Computed values

Calculations on full-Heusler FeCo2Si (-3.6% uniaxial strain along [001], other dimensions held) with DFT (r2SCAN) yield a mean nearest-neighbor separation of 2.396 Å, a shortest Si nearest-neighbour distance of 2.396 Å and a distance from Si to its farthest first-shell neighbor of 2.396 Å.
Calculations on Li4ZnN2 (R-3m) with hybrid DFT (HSE06) yield a theoretical direct band gap of 3.122 eV and a direction-averaged hole mass mh (harmonic mean) of 1.108 m_e.
Calculations on Pd2Tl3 (P-3m1) (-0.8% biaxial strain in the (10-10) plane) with DFT (r2SCAN) yield a cell parameter along the c axis of 5.606 Å, a mass density of 12.41 g/cm^3, a mean nearest-neighbor separation of 2.801 Å, a shortest Pd nearest-neighbour distance of 2.789 Å, a distance from Pd to its farthest first-shell neighbor of 3.186 Å and a (10-10) out-of-plane strain of 1.030 %.
Calculations on rhombohedral Zn2CdMgTe4 (R3m, rhombohedral) with MACE-MPA-0 (machine-learned potential) yield an elastic stiffness coefficient c44 of 13.02 GPa, an isotropic Poisson ratio (VRH) of 0.325, a longitudinal wave speed cL in a polycrystal of 3.490 km/s, a polycrystalline shear wave velocity of 1.778 km/s and a Debye temperature from elastic wave velocities of 185.4 K.
With DFT (r2SCAN), we obtain for rhombohedral CoSrF6 (R-3m, rhombohedral) (+2.25% uniaxial strain along [1-100], other dimensions held) (remark: without LO-TO splitting) an ω_max(Γ) of 576 cm^-1.
Calculations on MgSc2SeS2Te (P1) with TASK yield a CBM effective mass of 1.50 m_e.
With vdW-DF3-opt1, we obtain for cubic tin telluride (-0.75% uniaxial strain along [001]) a strain energy of 0.898 meV/atom and an applied uniaxial stress (σ > 0 for tension) of -1.063 GPa.
With DFT-PBEsol, we obtain for monoclinic ZrHfSi4C6 (Cm, monoclinic) (remark: without LO-TO splitting) an ω_max(Γ) of 790 cm^-1.
Calculations on L12 Rh3Zr (Pm-3m, cubic) (+3.6% biaxial strain in the (111) plane) with DFT (r2SCAN) yield a V/N of 15.9 Å^3/atom. Measurements on unstrained Rh3Zr (Pm-3m) find a volume of 15.06 Å³/atom (diffraction).
With r2SCAN+rVV10, we obtain for tetragonal AlCu3 (I4/mmm, tetragonal) a formation enthalpy of -0.19 eV/atom. Experimentally, AlCu3 (phase not stated) has a formation enthalpy of -16.8 kcal/mol (298 K).
With rVV10+SOC, we obtain for hexagonal TlY2CsTe4 (P-6m2, hexagonal) a formation enthalpy of -1.21 eV/atom.
Calculations on orthorhombic ZnBeSeTe (Pmm2, orthorhombic) (+3.6% uniaxial strain along [001], other dimensions held) with DFT-PBEsol yield a theoretical band gap Eg of 1.30 eV.
Calculations on monoclinic InTlBa2Sb2 (Cm, monoclinic) with DFT (r2SCAN) yield a K0 of 30 GPa.
Calculations on VPtAl2 (P4/mmm) with PET-MAD-S 1.6 (machine-learned potential) yield a K0 of 174 GPa.
With vdW-DF2, we obtain for rhombohedral In2S2Te (R3m, rhombohedral) a formation enthalpy of -0.43 eV/atom.
With DFT-PBEsol, we obtain for trigonal AlBP2 (P3m1, trigonal) (at 2.5 GPa) a V/N of 15.4 Å^3/atom.
With DFT (r2SCAN), we obtain for orthorhombic Pb2HfGeO8 (Cmm2, orthorhombic) (on the lattice of HfSn2GeO8) (remark: without LO-TO splitting) an ω_max(Γ) of 840 cm^-1.
With DD-RSH-CAM, we obtain for orthorhombic AlGa2Sb3 (C222_1, orthorhombic) a theoretical direct band gap of 1.092 eV.
Calculations on rhombohedral lanthanum ferrite with mBEEF yield a magnetic moment per atom of 0.99 μB per atom. Experimentally, LaFeO3 (orthorhombic perovskite, Pnma) has a saturation moment per atom of 0.0088 μB (single crystal, in a saturating field, weak ferromagnetic moment of canted antiferromagnet, bulk).
With WC, we obtain for trigonal Ga2AgPd2Y (P-3m1, trigonal) (remark: doubtful: it includes the strain energy of another functional's geometry) a formation enthalpy of -0.67 eV/atom.
Calculations on monoclinic P2Te5 (C2/m, monoclinic) (on the lattice of As2Te5) with HSE06+D3(BJ) yield a theoretical band gap Eg of 0.00 eV.
Calculations on InAlBSb3 (Cm) with HISS yield a density of states N(E) averaged over approximately EF ± 0.4 eV of 0.042 states/eV per atom.
With PET-MAD-S 1.6 (machine-learned potential), we obtain for orthorhombic AlV (Cmmm, orthorhombic) a formation enthalpy of -0.24 eV/atom.
With PET-OMAD-S (machine-learned potential), we obtain for Ti2Zr3WC3 (P3m1) a G_VRH of 56.89 GPa, an E_VRH of 150.3 GPa, an elastic stiffness coefficient c11 of 282.9 GPa, an elastic stiffness coefficient c12 of 72.39 GPa, an elastic stiffness coefficient c13 of 69.73 GPa and an elastic stiffness coefficient c33 of 268.2 GPa.
With SCAN+rVV10, we obtain for monoclinic Cd3Te2Se (Cm, monoclinic) (remark: doubtful: it includes the strain energy of another functional's geometry) a mixing enthalpy with respect to R3m CdSe and R3m CdTe of 12.99 meV/atom.
With hybrid DFT (HSE06), we obtain for ScRh2Ag (P4/mmm) a density of states N(E) averaged over approximately EF ± 0.2 eV of 0.805 states/eV per atom, an average vF of 3.881 10⁵ m/s, a G_VRH of 64.22 GPa, an E_VRH of 169.9 GPa, an elastic stiffness coefficient c11 of 216.4 GPa and an elastic stiffness coefficient c12 of 119.3 GPa.
With DFT-PBEsol, we obtain for orthorhombic GaAu (Pnma, orthorhombic) a V/N of 17.4 Å^3/atom. As measured, it has a volume of 17.14 Å³/atom (diffraction).
With MS-B86bl, we obtain for trigonal VTaZr2N4 (P3m1, trigonal) a V/N of 10.8 Å^3/atom.
Calculations on tetragonal In3Os (P4_2/mnm, tetragonal) with DFT (LDA) (remark: doubtful: it includes the strain energy of another functional's geometry) yield a formation enthalpy of 0.01 eV/atom.
Calculations on monoclinic ZnBaF5 (C2/c, monoclinic) with hybrid DFT (HSE06) yield a formation enthalpy of -2.60 eV/atom.
With DFT (r2SCAN), we obtain for K4OBrI (I4mm) (remark: without LO-TO splitting) an ω_max(Γ) of 290 cm^-1.
With BLYP, we obtain for orthorhombic MgK2H3F (Immm, orthorhombic) a CBM effective mass of 0.55 m_e.